First-principles data

LDA gives ferroelectric LiNbO3 (remark: doubtful) a directionally averaged hole effective mass (harmonic mean) of 1.775 m0.
PBEsol predicts that Mg4GeSiO8 [P3m1] (+1.6% uniaxial strain along [0001], other dimensions held) has an effective mass of electrons of 0.40 m0.
GLLB-SC gives In1 Na1 S2 [R-3m, No. 166] (under biaxial strain of +1.2% in the (0001) plane) a theoretical direct gap Eg,dir of 3.630 eV.
PET-OMAD-S (machine-learned potential) predicts that N1 Te1 Zr2 [Pmm2, No. 25] (under biaxial strain of +3% in the (100) plane) has a V/N of 18.5 Å³ per atom.
PET-OMAD-S+D3(BJ) (machine-learned potential) gives Na1 S3 Ta1 [R3c, No. 161] a V/N of 20.1 Å³ per atom.
MACE-MPA-0 (machine-learned potential) predicts that Ge1 Si1 [I-4m2, No. 119] (uniaxially strained by +2% along [110]) has an energy difference ΔE with respect to the unstrained lattice of 2.310 meV atom⁻¹ and a uniaxial stress σ (positive in tension) of 1.732 GPa.
PBE gives As2 Co1 Na2 Ni1 [P-4m2, No. 115] (under biaxial strain of -1.5% in the (110) plane) a V/N of 17.7 Å³ per atom.
PET-OMAD-S (machine-learned potential) predicts that Ba1 O6 Sr1 Ti2 [Pmm2, No. 25] has a V/N of 12.2 Å³ per atom.
rigid-ion Morse (force field) predicts that O6 Si2 Ti1 [C222, No. 21] (under biaxial strain of +1.5% in the (001) plane) has an energy difference ΔE with respect to the unstrained lattice of 2.532 meV atom⁻¹ and an average in-plane stress (tensile positive) of 1.736 GPa.
vdW-DF gives As4 Ga3 In3 N2 [Pm, No. 6] a V/N of 23.3 Å³ per atom.
PBE+D3(BJ) gives Ga2 Li2 Se3 Te1 [P3m1, No. 156] a formation energy from the elements of -0.57 eV/atom.
PBE gives Al1 B1 P2 [Pm, No. 6] (uniaxially strained by -0.5% along [001]) a directionally averaged hole effective mass (harmonic mean) of 0.363 m0, an energy difference ΔE with respect to the unstrained lattice of 0.344 meV atom⁻¹ and a uniaxial stress σ (positive in tension) of -1.213 GPa.
r2SCAN gives Ge2 N8 Si3 Sn1 [Pm, No. 6] a lowest optical phonon frequency at Γ (imaginary shown as negative) of 87.02 cm-1, a mean electronic dielectric constant ε∞ of 4.545 and a static refractive index n(0) averaged over directions of 2.132.
HSE06 predicts that Al2 O6 Sr1 Zr1 [R32, No. 155] (at 3 GPa) has a theoretical direct gap Eg,dir of 5.054 eV.
PBEsol predicts that Mo1 N2 Nb1 [P-3m1, No. 164] (under biaxial strain of -2% in the (0001) plane) has a V/N of 9.8 Å³ per atom.
PBEsol+D3(BJ) predicts that Na3LiS4 [P3m1] (+1% biaxial strain in the (0001) plane) has a theoretical band-gap energy of 1.18 eV.
LDA predicts that a sheet of GeSn2S3Se3 (remark: doubtful) has an ionisation energy of 6.35 eV.
PBE gives Cd4 Hg1 S2 Te3 [Cm, No. 8] (under biaxial strain of -2% in the (100) plane) (remark: doubtful: the gap is so narrow that the bands may be crossed or inverted) a theoretical direct gap Eg,dir of 0.073 eV.
LDA predicts that As1 In2 P1 [P-4m2, No. 115] (uniaxially strained by -2% along [001]) has a lowest optical phonon frequency at Γ (imaginary shown as negative) of 55.86 cm-1.
GLLB-SC predicts that As1 F5 [I4/m, No. 87] has a theoretical direct gap Eg,dir of 6.647 eV.
PBE+D3(BJ) predicts that As1 Bi1 Sb6 Se12 [Pm, No. 6] (+1% biaxial strain parallel to (001), zero out-of-plane strain) has an energy difference ΔE with respect to the unstrained lattice of 1.814 meV atom⁻¹ and an average in-plane stress (tensile positive) of 1.121 GPa.
PBE predicts that Al2 B1 Ga1 N4 [Pm, No. 6] (at 6 GPa) has a V/N of 9.4 Å³ per atom.
PBEsol gives cristobalite-type BPO4 [I-4, No. 82] a bulk modulus B0 of 57 GPa. In the lab, BPO4 (I-4) shows a bulk modulus of 56 GPa (powder, high-pressure X-ray diffraction).
PBEsol predicts that Ga1 In3 O6 [Pm, No. 6] (uniaxially strained by +1% along [100]) has a first-shell O bond distance (max.) of 2.307 Å and a mean lateral strain ε_lat of -0.365 %.